Calculated properties

NaCrO2 (P63/mmc)
functional: r2SCAN+U
calculated minimum direct band gap: 3.47 eV

hexagonal perovskite Ba5Ta4O15
functional: HSE06 hybrid DFT
calculated minimum direct band gap: 4.54 eV

Sr2Bi2Te5 (P-3m1, trigonal)
functional: HSE06 hybrid DFT
calculated minimum direct band gap: 1.09 eV

InGeS3 (P-31m, trigonal)
functional: r2SCAN+rVV10
calculated minimum direct band gap: 2.13 eV

La5AgSe8 (I-4, tetragonal)
functional: HSE06 hybrid DFT
calculated minimum direct band gap: 2.33 eV

CaLaMgTaO6 (Pc)
functional: HSE06 hybrid DFT
calculated minimum direct band gap: 5.91 eV

rhombohedral tin telluride
functional: HSE06 hybrid DFT
calculated minimum direct band gap: 0.34 eV
calculated Eg (with SOC): 0.18 eV
observed: SnTe (rock salt, Fm-3m): band gap 0.18 eV

DyPSe4 (P-1, triclinic)
functional: HSE06 hybrid DFT
remark: 4f levels left out
calculated minimum direct band gap: 2.43 eV
calculated Eg (with SOC): 2.30 eV

AgPtPS2 (Cmc21)
functional: HSE06+D3
calculated minimum direct band gap: 1.44 eV
theoretical density: 7.53 g/cm^3
ΔE vs. competing phases: 18 meV atom⁻¹

CsNbCl6 (C2/c)
functional: HSE06 hybrid DFT
calculated minimum direct band gap: 3.41 eV

BaSn2O5 (Pbam, orthorhombic)
functional: HSE06 hybrid DFT
calculated minimum direct band gap: 3.50 eV

RbAgPS3 (C2/m, monoclinic)
functional: HSE06 hybrid DFT
calculated minimum direct band gap: 2.86 eV
calculated Eg (with SOC): 2.82 eV

Mg2VO3 (P-3m1, trigonal)
functional: r2SCAN+U
calculated minimum direct band gap: 2.69 eV

pyrochlore Y2Pt2O7
functional: HSE06 hybrid DFT
calculated minimum direct band gap: 3.61 eV
calculated Eg (with SOC): 3.08 eV

Zn3Ta2O8 (C2/c, monoclinic)
functional: HSE06 hybrid DFT
calculated minimum direct band gap: 5.46 eV
calculated Eg (with SOC): 5.46 eV
observed: band gap 4.5 eV (powder, UV-Vis diffuse reflectance)

Tl2Cu3(SeO3)6 (P-1)
functional: r2SCAN+U
calculated minimum direct band gap: 2.19 eV